scandium digermanide [I41/amd] was studied in DFT-r2SCAN, where its theoretical band gap equals 0.00 eV. Experiment gives ScGe2 (Cmcm) a band gap of 0 eV (a metal, no gap). Within DFT-HSE06, K5CrCl8 [Cmmm] is found to have a theoretical band gap of 4.27 eV. Within DFT-r2SCAN, Nb3V2W2 [C2/m] is found to have a theoretical band gap of 0.00 eV. WFe5 [F-43m] was studied in DFT-r2SCAN, where its theoretical band gap equals 0.00 eV. InGeTe3 [P-31m] was studied in GW (G₀W₀@r2SCAN), where its theoretical band gap equals 1.15 eV. Within DFT-HSE06, HgFe2Br8 [C2/m] is found to have a theoretical band gap of 2.37 eV. MgPdAl [Pnma] was studied in DFT-r2SCAN, where its theoretical band gap equals 0.00 eV. HfZr5N4 [C2/m] was studied in DFT-HSE06, where its theoretical band gap equals 0.00 eV. Within DFT-r2SCAN, Sr2Rh4SnSb3 [P-4m2] is found to have a theoretical band gap of 0.00 eV. Within DFT-HSE06, Cu2NiGaS4 [I-42m] is found to have a theoretical band gap of 0.12 eV. K3BP2 [C2/c] was studied in r2SCAN+rVV10, where its theoretical band gap equals 1.98 eV. MgCrO4·5H2O [P-1] was studied in DFT-HSE06, where its theoretical band gap equals 4.56 eV. Within DFT-HSE06, C10H7Br3N2O [P-1] is found to have a theoretical band gap of 3.12 eV. Mg2SBr2 [R-3m] was studied in r2SCAN+rVV10, where its theoretical band gap equals 4.60 eV. Within DFT-HSE06, Be2TeSe [I-42d] is found to have a theoretical band gap of 2.95 eV. Within DFT-HSE06, RbRh(SeO4)2 [R-3] is found to have a theoretical band gap of 3.86 eV. CsK2Cu2F7 [I4/mmm] was studied in DFT-HSE06, where its theoretical band gap equals 2.75 eV. Within DFT-HSE06, Cu2HgSnSe2S2 [Fmm2] is found to have a theoretical band gap of 0.54 eV. alpha-silver metavanadate [C2/c] was studied in GW (G₀W₀@r2SCAN), where its theoretical band gap equals 3.30 eV. Within DFT-HSE06, AgGa3Cr8Se16 [P-4m2] is found to have a theoretical band gap of 0.00 eV. Within DFT-HSE06, C9H18O5 [P21] is found to have a theoretical band gap of 6.81 eV. Within DFT-HSE06, K2CeTeO6 [Fm-3m] is found to have a theoretical band gap of 3.34 eV. Li4MnI6F [F-43m] was studied in DFT-HSE06, where its theoretical band gap equals 0.00 eV. C2H2Cl2Cu2N3 [Pnna] was studied in DFT-HSE06, where its theoretical band gap equals 1.64 eV. FeRhAu [Cmcm] was studied in DFT-HSE06, where its theoretical band gap equals 0.00 eV. Within DFT-HSE06, CsCaPmBr6 [P-31c] (remark: 4f levels left out) is found to have a theoretical band gap of 5.73 eV. Within DFT-r2SCAN, NiPdAg [P4/nmm] is found to have a theoretical band gap of 0.00 eV. Within DFT-r2SCAN, Ir2Ga13 [P-1] is found to have a theoretical band gap of 0.00 eV. C18H32Cl2N2O4 [P-1] was studied in DFT-HSE06, where its theoretical band gap equals 2.63 eV. Within DFT-HSE06, ZrSe [Pnma] is found to have a theoretical band gap of 0.00 eV. Ba3AsS [P21/m] was studied in DFT-HSE06, where its theoretical band gap equals 0.00 eV. Rb3KIn2Br6 [C2/m] was studied in DFT-HSE06, where its theoretical band gap equals 3.64 eV.